Simulation summary

| Crystal | Space group | System | experiment | Method | Result |
|---|---|---|---|---|---|
| AgAu3 | Pmm2, no. 25 | at 3 GPa | - | r2SCAN | lattice parameter a 2.892 Å; lattice constant b 4.774 Å; c 4.966 Å; density 16.92 g/cm^3; mean nearest-neighbour (NN) spacing 2.870 Å; minimum distance from Au to its nearest neighbors 2.868 Å |
| Nb2MoZn | P4/mmm | - | - | r2SCAN | lattice parameter a 3.282 Å; c 6.092 Å; density 8.787 g/cm^3; mean nearest-neighbour (NN) spacing 2.771 Å; minimum distance from Mo to its nearest neighbors 2.766 Å; maximum first-shell bond length around molybdenum 3.282 Å |
| TiSTe | P-3m1, no. 164 | biaxially strained by -3% in the (0001) plane | - | r²SCAN+rVV10 | lattice parameter a 3.454 Å; c 12.72 Å; density 5.246 g/cm^3; mean nearest-neighbour (NN) spacing 2.578 Å; minimum distance from S to its nearest neighbors 2.435 Å; maximum first-shell bond length around sulfur 2.435 Å |
| Ga2MgGeN4 | I-4, no. 82 | - | - | r2SCAN | lattice parameter a 4.506 Å; c 9.097 Å; density 5.258 g/cm^3; mean nearest-neighbour (NN) spacing 1.919 Å |
| cubic AlAs | - | biaxially strained by +1% in the (111) plane | unstrained AlAs (cubic, F-43m): a = 5.63 Å; unstrained AlAs (zincblende, F-43m): density 3.76 g/cm³ | r2SCAN | lattice parameter a 5.707 Å; density 3.642 g/cm^3; mean nearest-neighbour (NN) spacing 2.460 Å; minimum distance from As to its nearest neighbors 2.460 Å; maximum first-shell bond length around arsenic 2.475 Å; εzz (z normal to the (111) plane) -0.475 % |
| Ti2Ru | I4/mmm, no. 139 | - | - | r2SCAN | lattice parameter a 3.075 Å; c 9.626 Å; density 7.180 g/cm^3; mean nearest-neighbour (NN) spacing 2.642 Å; avg. distance from Ti to its 14 NNs 2.893 Å |
| NaLiBe2Sb2 | P-3m1 | +2.4% uniaxial strain along [11-20] | - | PBEsol | lattice parameter a 4.138 Å; c 7.839 Å; density 4.107 g/cm^3; mean nearest-neighbour (NN) spacing 2.629 Å; minimum distance from Be to its nearest neighbors 2.478 Å; maximum first-shell bond length around beryllium 2.768 Å |
| Sr2Sb2O2S3 | C2/m, no. 12 | biaxially strained by +2.4% in the (001) plane | - | r2SCAN | lattice parameter a 13.31 Å; lattice constant b 3.998 Å; c 9.496 Å; density 4.430 g/cm^3; mean nearest-neighbour (NN) spacing 2.341 Å; minimum distance from S to its nearest neighbors 2.730 Å |
| ZnAgCuSiSTe3 | P1, no. 1 | biaxially strained by -1.6% in the (001) plane | - | HSE06 | lattice parameter a 5.773 Å; lattice constant b 5.814 Å; c 7.297 Å; density 5.494 g/cm^3; mean nearest-neighbour (NN) spacing 2.396 Å; minimum distance from Ag to its nearest neighbors 2.514 Å |
| AgPS | Pnma | at 1.5 GPa | - | HSE06 | lattice parameter a 11.95 Å; lattice constant b 3.505 Å; c 5.874 Å; density 4.616 g/cm^3; mean nearest-neighbour (NN) spacing 2.181 Å; minimum distance from Ag to its nearest neighbors 2.422 Å |
| Sr2GeO4 | P21/m, no. 11 | at 6 GPa | - | r2SCAN | lattice parameter a 5.541 Å; lattice constant b 5.604 Å; c 6.928 Å; density 5.133 g/cm^3; mean nearest-neighbour (NN) spacing 1.943 Å; minimum distance from O to its nearest neighbors 1.740 Å |
| ZnBeGe2As4 | I-4, no. 82 | -0.5% [110] uniaxial strain | - | HSE06 | lattice parameter a 5.525 Å; c 11.08 Å; density 5.098 g/cm^3; mean nearest-neighbour (NN) spacing 2.333 Å; minimum distance from As to its nearest neighbors 2.269 Å; maximum first-shell bond length around arsenic 2.451 Å |
| YAlO2S | P4mm | - | - | r2SCAN | lattice parameter a 3.648 Å; c 5.473 Å; density 4.102 g/cm^3; mean nearest-neighbour (NN) spacing 2.049 Å |
| Zn2MgBeTe4 | P-42m, no. 111 | - | - | r2SCAN | lattice parameter a 6.124 Å; c 6.026 Å; density 4.956 g/cm^3; mean nearest-neighbour (NN) spacing 2.568 Å |
| Si7C | P-4m2, no. 115 | biaxially strained by -1.6% in the (110) plane | - | r2SCAN | lattice parameter a 3.641 Å; c 10.26 Å; density 2.547 g/cm^3; mean nearest-neighbour (NN) spacing 2.202 Å; minimum distance from Si to its nearest neighbors 2.061 Å; maximum first-shell bond length around silicon 2.292 Å |
| Al3BN4 | P-43m | at 3 GPa | - | r2SCAN | lattice parameter a 4.175 Å; density 3.371 g/cm^3; mean nearest-neighbour (NN) spacing 1.732 Å; minimum distance from B to its nearest neighbors 1.651 Å; maximum first-shell bond length around boron 1.651 Å; relative volume variation -1.221 % |
| Zn2Cd2S3Se | Pmm2, no. 25 | - | - | r2SCAN | lattice parameter a 3.993 Å; lattice constant b 4.018 Å; c 11.52 Å; density 4.766 g/cm^3; mean nearest-neighbour (NN) spacing 2.417 Å |
| AlB4N5 | I-4m2, no. 119 | -2% [110] uniaxial strain | - | r2SCAN | lattice parameter a 2.628 Å; c 19.23 Å; density 3.509 g/cm^3; mean nearest-neighbour (NN) spacing 1.608 Å; minimum distance from N to its nearest neighbors 1.584 Å; maximum first-shell bond length around nitrogen 1.593 Å |
| Ba2Bi2O2S3 | C2/m | -0.75% biaxial strain in the (100) plane | - | r2SCAN | lattice parameter a 13.73 Å; lattice constant b 4.050 Å; c 9.765 Å; density 6.120 g/cm^3; mean nearest-neighbour (NN) spacing 2.438 Å; minimum distance from O to its nearest neighbors 2.065 Å |
| 4H-SiC | - | input structure in space group P63mc | a = 3.07, c = 10.1 Å (4H, 300 K), density 3.2 g/cm³ (4-layer polytype, ceramic, sintered, mixed 4H/6H, powder with 1.69 wt% O) | r2SCAN | lattice parameter a 3.077 Å; c 10.07 Å; density 3.225 g/cm^3; mean nearest-neighbour (NN) spacing 1.884 Å; shortest Si nearest-neighbor distance 1.883 Å |
| CdSr2O3 | Imm2, no. 44 | biaxially strained by +2.4% in the (001) plane | - | PBEsol | lattice parameter a 3.641 Å; lattice constant b 15.08 Å; c 3.496 Å; density 5.806 g/cm^3; mean nearest-neighbour (NN) spacing 2.401 Å; minimum distance from Cd to its nearest neighbors 2.400 Å |
| GaInZn2Ag4 | Cmmm, no. 65 | +1.5% [001] uniaxial strain | - | r2SCAN | lattice parameter a 5.833 Å; lattice constant b 7.808 Å; c 6.006 Å; density 9.068 g/cm^3; mean nearest-neighbour (NN) spacing 2.850 Å; minimum distance from Zn to its nearest neighbors 2.838 Å |
| BaSi2 | P6/mmm, no. 191 | biaxially strained by -2% in the (11-20) plane | unstrained BaSi2 (P6/mmm): a = 4.39, c = 4.83 Å (diffraction); unstrained BaSi2 (orthorhombic BaSi2 type, Pnma): density 3.54 g/cm³ | r2SCAN | lattice parameter a 4.079 Å; c 5.014 Å; density 4.359 g/cm^3; mean nearest-neighbour (NN) spacing 2.716 Å; minimum distance from Ba to its nearest neighbors 3.409 Å; maximum first-shell bond length around barium 3.480 Å |
| ordered Sn0.5Ge1.5O3 | R3, no. 146 | at 1.5 GPa | - | r²SCAN+rVV10 | lattice parameter a 5.018 Å; c 18.75 Å; density 5.270 g/cm^3; mean nearest-neighbour (NN) spacing 1.928 Å; minimum distance from Ge to its nearest neighbors 1.898 Å; maximum first-shell bond length around germanium 1.972 Å |